Calculated properties

ordered Ba$_{0.5}$Sr$_{0.5}$MnO$_3$ (Fm$\bar{3}$m, cubic) / r2SCAN / volume: 11 Å³/atom
Mn$_4$GeAs (P4mm, tetragonal) / r2SCAN / volume: 16 Å³/atom
dimagnesium carbide (Mg$_2$C) (Fm$\bar{3}$m, cubic), non-spin-polarized / r2SCAN / density: 2.53 g/cm³ / cohesive energy: 3.52 eV/atom; vs experiment: Mg2C (cubic, Fm-3m): density 2.503 g/cm³
CdPt3O6 (Cmmm) / r2SCAN / computed least direct gap: 0.43 eV
Cs$_6$Tl$_2$Pb$_3$Sn$_4$ (P1, triclinic) / HSE06 / computed least direct gap: 0.89 eV
CrVO(PO$_4$) (C2/c, monoclinic) / r2SCAN / density: 4.06 g/cm³ / energy above competing phases: 11 meV/atom / cohesive energy: 5.67 eV/atom
Na$_2$CaC (Fm$\bar{3}$m, cubic) / r2SCAN+rVV10 / volume: 17 Å³/atom
calcite-type iron borate / r2SCAN+rVV10 / net magnetic moment: 0.0 μB/atom
WMo$_5$BC$_3$ (Amm2, orthorhombic) / r2SCAN / density: 10.29 g/cm³ / energy above competing phases: 99 meV/atom / cohesive energy: 6.64 eV/atom / states at Fermi level: 0.39 per eV per atom
NaCoAs (P4/nmm, tetragonal) / r2SCAN / volume: 17 Å³/atom
defect chalcopyrite magnesium gallium selenide / HSEsol / net magnetic moment: 0.0 μB/atom
Rh$_2$PbBi$_3$ (Pm, monoclinic) / r2SCAN / formation energy: -0.2 eV/atom
NaMn$_2$SbPo (I4$_1$md, tetragonal) / r2SCAN / largest atomic moment: 4.21 μB / magnetisation: 0.00 T / lead of parallel spins over the best other order: -319 meV per magnetic atom
PbBi$_6$Te$_{10}$ (R$\bar{3}$m, rhombohedral) / r2SCAN+rVV10 / volume: 35 Å³/atom; vs experiment: volume 33.75 Å³/atom (diffraction)
LiLaAs$_2$ (P2$_1$/m, monoclinic) / r2SCAN / bulk modulus: 61 GPa
Ti₃AuN (Pm3̄m) / r2SCAN / density: 8.44 g/cm³ / energy above competing phases: -72 meV/atom / cohesive energy: 5.59 eV/atom / states at Fermi level: 0.84 per eV per atom